[LMBJ] YLiTe2 (space group R-3m): CBM effective mass = 0.41 m₀
[PBEsol] Lu2S3 (lutetium sulfide) (space group P2_1/m): V/N = 23.5 Å3/atom
[r2SCAN+SOC] SnZn2AuSr (space group I4mm): ΔEf = -0.50 eV/atom
[WC] ZnCaSSe (space group P-4m2): CBM effective mass = 0.21 m₀
[LDA] Zn2Sc (space group Fd-3m) (remark: doubtful: it includes the strain energy of another functional's geometry): ΔEf = -0.36 eV/atom
[PBEsol] In3As2P (space group I-4m2) (remark: doubtful: the gap is so narrow that the bands may be crossed or inverted): computed direct band gap = 0.032 eV [measured: In3As2P (alloy, F-43m): band gap 0.7 eV (0 K, transmission edge and photoluminescence)]
[PBEsol] Al2RhBa (space group R-3m): single-crystal elastic constant C13 = 24.72 GPa, single-crystal elastic constant C33 = 92.07 GPa, single-crystal elastic constant C44 = 17.98 GPa, direction-averaged ωp = 4.976 eV, direction-averaged ρλ = 11.64 10⁻¹⁶ Ω m², resistivity–mean free path product in the basal plane = 8.753 10⁻¹⁶ Ω m²
[optB86b-vdW] WTa2N3 (space group Amm2): V/N = 10.6 Å3/atom